Calculated properties

* Ta4Nb4NiPd3 (No. 107): r²SCAN cell parameter a 4.633 Å, cell length c 18.53 Å, D_calc 12.30 g/cm^3, mean nearest-neighbor separation 2.722 Å, shortest Nb–neighbor distance in the first coordination shell 2.797 Å, maximum first-shell bond length around niobium 3.306 Å
* In2CO (No. 122): LDA density of states within about 0.2 eV of the Fermi energy 0.142 states/eV per atom
* AgAlSiTe3Se (No. 1): PBEsol (remark: doubtful) directionally averaged hole effective mass (harmonic mean) 0.325 m_0
* SnSi6C7 (No. 119): GFN1-xTB (tight binding) lowest ω_opt(Γ) (< 0 if imaginary) 101.4 cm^-1
* ScTiN (P-6m2): r²SCAN formation energy from the elements -1.29 eV per atom
* BaPt2Cu3 (P6/mmm): SG4 density of states within about 0.2 eV of the Fermi energy 0.334 states/eV per atom
* Y2Co4SiGeAs2 (No. 38): HSE06 net spin moment 0.36 Bohr magnetons per atom
* half-Heusler ZrIrSb, keeping the ZrIrBi lattice: HSE12 calculated electronic band gap 2.15 eV [lab value: unstrained ZrIrSb (F-43m): optical gap = 1.9 eV (diffuse reflectance)]
* TiTaCu2 (No. 187): r²SCAN+SOC (remark: doubtful) average vF 2.546 10⁵ m/s
* Ni9GaGe2 (No. 164): PBEsol V/N 11.0 Å³/atom
* YPtGe (No. 186): BEEF-vdW V/N 20.2 Å³/atom
* Zr2RuIn (No. 123), keeping the Zr2FeIn lattice: PBEsol (remark: doubtful) average vF 2.730 10⁵ m/s